Computed values

Ba2HfTiRh2As4 (No. 21), using the Ba2HfTiRh2P4 cell parameters by hybrid DFT (HSE06) => theoretical band gap 0.0 eV
zinc-blende CdS (No. 216) by r2SCAN0 => theoretical band gap 3.0 eV [expt.: band gap = 2.4 eV (zincblende, 300 K, direct)]
SrCuAg (P-6m2) by optB88-vdW (remark: without LO-TO splitting) => top optical phonon 176 cm⁻¹
Ga6PAs4Sb (No. 156) by DFT (r2SCAN) (remark: without LO-TO splitting) => top optical phonon 354 cm⁻¹
GaAlS2Se (No. 8), +0.5% isotropic strain within the (100) plane by SG4 => energy relative to the unstrained cell 0.213 meV/atom, mean in-plane stress, positive in tension 0.422 GPa
V3W2 (No. 166) by vdW-DF3-opt2 => volume 14 Å³ per atom
Mn6MoW2 (No. 69) by DFT (r2SCAN) (remark: doubtful) => theoretical band gap 0.0 eV
BaPdGaSi2 (No. 107) by LAK => volume 22 Å³ per atom
Ti2Ta2C3 (C2/m), on the lattice of Cr2Ta2C3 by hybrid DFT (HSE06) => theoretical band gap 0.0 eV
cubic TiAl3, [110]–[001] shear strain: +3% by hybrid DFT (HSE06) (remark: without LO-TO splitting) => top optical phonon 363 cm⁻¹
GaAl5P3Sb3 (Pmm2) by DFT (r2SCAN) => lattice constant a 4.109 Å, lattice constant b 12.43 Å, lattice constant c 5.763 Å, density 3.740 g/cm³, mean distance to the nearest neighbour 2.460 Å
Mg2ZnSSe2 (No. 36) by DFT (r2SCAN) (remark: without LO-TO splitting) => top optical phonon 336 cm⁻¹
Ca2VN3 (C2/c) by hybrid DFT (HSE06) => theoretical band gap 1.4 eV
YAu2In (No. 139) by PET-MAD-S 1.6 (machine-learned potential) => highest zone-centre vibration of the computed cell 158.6 cm⁻¹
SbSO (No. 139), uniaxial [110] strain of +2% by hybrid DFT (HSE06) => energy relative to the unstrained cell 4.251 meV/atom, uniaxial stress, positive in tension 3.874 GPa
Rb2CsNbSe4 (No. 121) by SevenNet-0 (machine-learned potential) (remark: doubtful: it relaxed to a cell whose proportions differ from the given one's by over 8%) => lowest optical phonon at the zone centre (negative if imaginary) 12.21 cm⁻¹
BCl3 (No. 176), pressurized to 4 GPa by vdW-DF3-opt2 => theoretical band gap 3.9 eV
SrPdP (P-6m2) by DFT (PBEsol) => energy of formation -1.0 eV per atom
PdAuIn2 (P4/mmm) by PBEsol+SOC => density of states within about 0.2 eV of the Fermi level 0.279 states/eV per atom, mean Fermi velocity 9.861 10⁵ m/s
Pb3SnS4 (No. 166) by PET-MAD-S 1.6 (machine-learned potential) => lowest optical phonon at the zone centre (negative if imaginary) 24.26 cm⁻¹
KGaSiS4 (No. 82) by hybrid DFT (HSE06) => volume 25 Å³ per atom
VP4 (No. 15), -1.6% isotropic strain within the (100) plane by DFT (r2SCAN) => lattice constant a 5.272 Å, lattice constant b 10.79 Å, lattice constant c 5.753 Å, density 3.780 g/cm³, mean distance to the nearest neighbour 2.232 Å, shortest distance from P to its first shell of neighbours 2.206 Å [expt.: VP4 (C2/c): a = 5.259, b = 10.997, c = 5.879 Å (structure refinement, on the paper's own axes)]
Hf4N3O (No. 65) by DFT (PBEsol) => bulk modulus 261 GPa
CdZn2S3 (No. 119), +1.5% isotropic strain within the (001) plane by DFT (PBEsol) => energy relative to the unstrained cell 1.913 meV/atom, mean in-plane stress, positive in tension 1.071 GPa